Calculations on orthorhombic HfBaSe$_3$ in Amm2 with SCAN yield a volume of 28.1 Å^3/atom.
Calculations on TaVSSe3 in P3m1 with rev-vdW-DF2 yield a volume of 20.1 Å^3/atom.
With SevenNet-0 (machine-learned potential), we obtain for NbWGe2Si2 in C2/m (at 2.5 GPa) a volume of 15.0 Å^3/atom.
Calculations on orthorhombic SnCd$_2$PbSe$_4$ in Pmmm with GGA-PBEsol yield a volume of 24.8 Å^3/atom.
Calculations on zinc-blende ZnPo with DFT-LDA yield a volume of 30.8 Å^3/atom. Measurements on it find a volume of 31.39 Å³/atom (diffraction).
With GGA-PBEsol, we obtain for monoclinic NiPt$_5$Si$_6$ in C2/m a volume of 14.5 Å^3/atom.
Calculations on Cd2WNbN4 in P-6m2 (at 7.5 GPa) with r2SCAN meta-GGA yield a volume of 11.3 Å^3/atom.
With EAM (force field), we obtain for ZrTi2Pd5 in P4/mmm (remark: doubtful: it relaxed to a cell whose proportions differ from the given one's by over 8%) a volume of 17.0 Å^3/atom.
With HSE06 hybrid DFT, we obtain for chalcopyrite magnesium germanium diphosphide (biaxially strained by +2% in the (001) plane) a volume of 22.2 Å^3/atom.
With PET-OMAD-S (machine-learned potential), we obtain for monoclinic GaAlO$_3$ in C2/c a volume of 9.9 Å^3/atom.
Calculations on rhombohedral InNi$_2$La in R$\bar{3}$m with SevenNet-l3i5 (machine-learned potential) yield a volume of 20.1 Å^3/atom.
Calculations on trigonal zinc monoxide in P3m1 (biaxially strained by +2.4% in the (0001) plane) with BLYP yield a volume of 13.0 Å^3/atom. In experiments on unstrained ZnO (P63mc), the volume is 11.90 Å³/atom (293 K, diffraction).
Calculations on rhombohedral copper aluminium disulphide in R3m with GGA-PBEsol yield a volume of 18.3 Å^3/atom. Measurements on CuAlS2 (I-42d) find a volume of 18.57 Å³/atom (diffraction).
Calculations on hexagonal Mn$_3$GeSn$_2$ in P6/mmm (ferromagnetic (0001) planes stacked antiferromagnetically) with r2SCAN meta-GGA yield a volume of 18.3 Å^3/atom.
With r2SCAN meta-GGA, we obtain for trigonal In$_2$CuAg$_2$Ni in P3m1 a volume of 16.5 Å^3/atom.
Calculations on ZrGeO4 in R-3m with DFT-LDA yield a volume of 10.0 Å^3/atom. In experiments on ZrGeO4 (I41/a), the volume is 10.41 Å³/atom (diffraction).